Within r2SCAN+rVV10, wolframite-type MgMoO₄ in No. 13 is found to have an atomic volume of 10.8 Å^3/atom. Measurements on MgMoO4 (C2/m) find a volume of 13.23 Å³/atom (293 K, diffraction).

Within DFT (r2SCAN), rhombohedral Sr₃InRhO₆ in No. 167 is found to have an atomic volume of 13.9 Å^3/atom.

Within DFT (r2SCAN), Y6Mg7Ga8O28 in P-1 is found to have an atomic volume of 12.0 Å^3/atom.

orthorhombic Ca₃YNi₆ in No. 38 was studied in DFT (r2SCAN), where its atomic volume equals 18.9 Å^3/atom.

BAs in R3m was studied in DFT (r2SCAN), where its atomic volume equals 13.7 Å^3/atom. Measurements on BAs (F-43m) find a volume of 13.63 Å³/atom (diffraction).

rhombohedral ThFeH₆ in No. 166 was studied in DFT (r2SCAN), where its atomic volume equals 8.3 Å^3/atom.

Within DFT (r2SCAN), tetragonal PbHfO₃ in No. 87 is found to have an atomic volume of 17.0 Å^3/atom. When PbHfO3 (Pbam) is measured, the volume is 14.12 Å³/atom (diffraction).

Within r2SCAN+rVV10, orthorhombic RhGeTe in No. 61 is found to have an atomic volume of 19.6 Å^3/atom.